According to GGA-PBEsol, Sr2ZnSbBi [Pmmn] has a formation energy of -0.77 eV/atom.

According to r2SCAN meta-GGA, V5Mo2 [I4/mmm] (at 5 GPa) has a lattice constant a of 3.015 Å, a lattice constant c of 20.88 Å, a density of 7.818 g/cm³, a mean distance to the nearest neighbour of 2.594 Å, a shortest distance from Mo to its first shell of neighbours of 2.607 Å and a longest distance from Mo to its first shell of neighbours of 2.624 Å.

At the GGA-PBEsol level, Na3Sc2AlSb3H3 [R3] (remark: doubtful) shows a mean electronic relative permittivity of 11.56 and a long-wavelength refractive index (mean over directions) of 3.401.

At the GGA-PBEsol level, NiK4P2S8 [P-1] (remark: doubtful) shows a hole mass (harmonic mean over directions) of 3.305 m_e.

According to r2SCAN meta-GGA, La4O2Te3S [Cm] has an electron effective mass of 0.53 m_e.

According to HSE06 hybrid DFT, ZnAu2Sr2Si5 [Amm2] (uniaxial strain ∥ [100]: -1%) has a volume of 19.7 Å³/atom.

According to SOGGA, Zn2Au2Ba [I4/mmm] has a density of states within about 0.2 eV of the Fermi level of 0.452 states/eV per atom.

According to GGA-PBEsol, B2 IrSc [Pm-3m] has a volume of 16.2 Å³/atom. Measurements on it find a volume of 16.48 Å³/atom (diffraction).

According to HSEsol, NiCu5Pt2 [I4/mmm] (under biaxial strain of -2% in the (100) plane) (remark: doubtful: the average over energy may be far from the value at the Fermi level itself, and can even change the other way) has a density of states within about 0.2 eV of the Fermi level of 0.345 states/eV per atom.

According to SG4, GaZnY2 [Immm] has a density of states within about 0.4 eV of the Fermi level of 0.633 states/eV per atom.

According to MACE-MPA-0 (machine-learned potential), Ge2Si3C2 [R3m] has a lowest optical phonon at the zone centre (negative if imaginary) of 46.22 cm⁻¹.

At the GGA-PBEsol level, GaRbC2O6 [R-3] (remark: without LO-TO splitting) shows a highest zone-center phonon of 1402 cm-1.

According to SevenNet-l3i5 (machine-learned potential), CuFeN [P4/nmm] has a lowest optical phonon at the zone centre (negative if imaginary) of 59.17 cm⁻¹.

At the r2SCAN meta-GGA level, Hf2TiSiO8 [I-4m2] (at 6 GPa) shows a computed band gap of 4.34 eV.

According to OFR2, cubic Laves phase Co2Nb (under biaxial strain of +1% in the (001) plane) has a computed band gap of 0.00 eV. In experiments on unstrained Co2Nb (MgCu2 type, Fd-3m), the band gap is 0 eV (a metal, no gap).

At the BEEF-vdW level, Au2Bi2O2SSe [P4mm] (remark: doubtful: the gap is so narrow that the bands may be inverted) shows a hole mass (harmonic mean over directions) of 0.407 m_e.